Computed values

As measured, ThC2 (C2/c) has a volume of 14.69 Å³/atom (diffraction). At the the RPA on the volume (on r2SCAN's orbitals) level, alpha-ThC2 shows a volume by the RPA of 15.44 Å³ per atom.